Computed values

| crystal | space group | case | observed | method | remark | result |
|---|---|---|---|---|---|---|
| Y2GeSiO7 | Pm | - | - | MACE-MPA-0 (machine-learned potential) | - | formation energy from the elements -3.06 eV/atom |
| Mg2Zn2S3Se | P3m1 | (10-10) in-plane biaxial strain of +2.4% | - | DFT (PBEsol) | - | average electron effective mass 0.18 m_e |
| WMo | Cmmm | (010) in-plane biaxial strain of -1.5% | - | EAM (force field) | without LO-TO splitting | highest phonon wavenumber at q = 0 (without LO–TO splitting) 283 1/cm |
| NbZr3O8 | R-3m | pressure: 2.5 GPa | - | DFT (PBEsol) | - | average volume per atom 10.6 Å^3/atom |
| NiCu2Zn | P4/mmm | - | volume = 12.01 Å³/atom (diffraction) | DFT (PBE) | - | average volume per atom 12.1 Å^3/atom |
| KNaH2Te2 | Pm | - | - | DFT (PBE) | - | d_avg (Te site to first-shell neighbours) 1.688 Å |
| In5N2P2As | I-4m2 | (001) in-plane biaxial strain of +2% | - | DFT (PBEsol) | - | unit-cell parameter a 4.023 Å; unit-cell parameter c 26.85 Å; ρ 5.648 g cm⁻³; mean nearest-neighbour distance 2.370 Å; minimum distance from P to its nearest neighbors 2.515 Å; maximum distance from P to its first-shell neighbors 2.516 Å |
| NaLi3C2O6 | C2/m | pressure: 4 GPa | - | DFT (PBE) | - | unit-cell parameter a 8.891 Å; b-axis lattice constant 4.892 Å; unit-cell parameter c 5.471 Å; ρ 2.326 g cm⁻³; mean nearest-neighbour distance 1.560 Å; minimum distance from O to its nearest neighbors 1.290 Å |
| GeSi3O8 | C2/m | - | - | r2SCAN+D3(BJ) | - | harmonic mean of the directional hole effective masses 1.258 m_e |
| KSbO3 | R-3 | - | volume = 15.11 Å³/atom (diffraction) | DFT (PBEsol) | - | average volume per atom 15.5 Å^3/atom |
| YSc2N3 | Immm | - | - | DFT (PBE) | without LO-TO splitting | highest phonon wavenumber at q = 0 (without LO–TO splitting) 534 1/cm |
| InGaSe2 | P-6m2 | - | - | DFT (PBEsol) | - | harmonic mean of the directional hole effective masses 0.140 m_e |